DFT results

[MACE-MPA-0 (machine-learned potential)] B2 titanium aluminide (Pm-3m): volume = 16 Å3/atom
[PBEsol] CrLiRb2I6 (P-3m1), -2.25% biaxial strain in the (0001) plane, other dimensions held: magnetic moment = 0.3 μB per atom
[mBJ] Al5Sb3Te3 (Pmm2), +1.5% biaxial strain in the (001) plane: theoretical energy band gap = 1.2 eV
[r2SCAN] mercury(II) oxide (HgO) (P6_3mc) (remark: doubtful: this method may have relaxed the cell to another structure than the given one): E − E_rocksalt = 1.28 meV atom⁻¹
[BEEF-vdW] Sn4Ni3 (P-3m1) (remark: doubtful: it includes the strain energy of another functional's geometry): ΔEf = -0.1 eV per atom; vs observed: Sn4Ni3 (C2/m): formation enthalpy = -168 kJ/mol (solution calorimetry in liquid tin)
[HSE06] stillwellite-type strontium borophosphate: photon energy at which the absorption coefficient reaches 10 μm⁻¹ = 9.362 eV, reflectance at 589 nm = 5.612 %, 589 nm refractive index = 1.621, Im(ñ) at 589 nm = 0.000, 193 nm refractive index = 1.738, Im(ñ) at 193 nm = 0.000
[r2SCAN] SnMn3 (P6_3/mmc), at 6 GPa (remark: doubtful): volume = 15 Å3/atom
[LDA] Rh2Ru2WNb (Imm2): density of states within about 0.2 eV of the Fermi energy = 1.293 states/eV per atom
[HSE06+D3(BJ)] C34H26 (P-1): theoretical lowest direct bandgap = 2.635 eV
[PBEsol] ordered Hg0.4Zn0.6S (R3m): volume = 22 Å3/atom
[HSE06] NiCa4O6 (R-3c): theoretical energy band gap = 2.9 eV
[PBEsol+DMFT] Ni2Nb (Fd-3m), +1.6% biaxial strain in the (001) plane: largest persistent d-electron local moment in the paramagnet = 0.311 μ_B, largest instantaneous d-electron local moment = 1.784 μ_B, m*/m_band = 1.370